Task: estimate the DFT (PBEsol) result for monoclinic PbSn4Ge3 (Pm, monoclinic).
Answer: energy of formation 0.09 eV per atom

Q: What does PET-OMat-S (machine-learned potential) give for hexagonal W3Ta2CN4 (P-6m2, hexagonal)?
A: The energy of formation is -0.47 eV per atom.

Task: estimate the MACE-MPA-0 (machine-learned potential) result for tetragonal potassium disilicate (K2Si2O5) (I4_1/a, tetragonal) (remark: without LO-TO splitting).
Answer: top optical phonon 1095 cm⁻¹

Q: What does DFT (PBEsol) give for a freestanding sheet of germanium dioxide (GeO2)?
A: The ionization potential is 8.50 eV.

Q: What does r2SCAN meta-GGA give for trigonal magnesium orthosilicate (Mg2SiO4) (P-3m1, trigonal) (at 7.5 GPa)?
A: The volume is 9.8 Å³ per atom.
Experimentally, Mg2SiO4 (Pnma) at ambient pressure has a volume of 10.36 Å³/atom (295 K, diffraction).

Task: estimate the PBE+D3(BJ) result for trigonal Mo2W2SSe7 (P3m1, trigonal) ((0001) biaxial strain, ε = -1%).
Answer: hole mass (harmonic mean over directions) 1.100 m_e, energy relative to the unstrained cell 3.046 meV/atom and mean in-plane stress, positive in tension -2.434 GPa

Task: estimate the DFT (PBEsol) result for Ba2CoMoO6 (Fm-3m) (+1% biaxial strain in the (001) plane).
Answer: density of states within about 0.2 eV of the Fermi level 0.425 states/eV per atom, spin polarisation near the Fermi level -99.90 %, largest spin moment on one atom 2.555 μB, energy relative to the unstrained cell 1.234 meV/atom and mean in-plane stress, positive in tension 1.763 GPa
Experiment gives unstrained Ba2CoMoO6 (Fm-3m) an ordered moment of 2 μB (for Co, 4 K, neutron diffraction).

Q: What does HSE06@PBE give for Cd2ZnS2Se (Imm2) (-2.4% biaxial strain in the (010) plane)?
A: The theoretical smallest direct gap is 1.706 eV.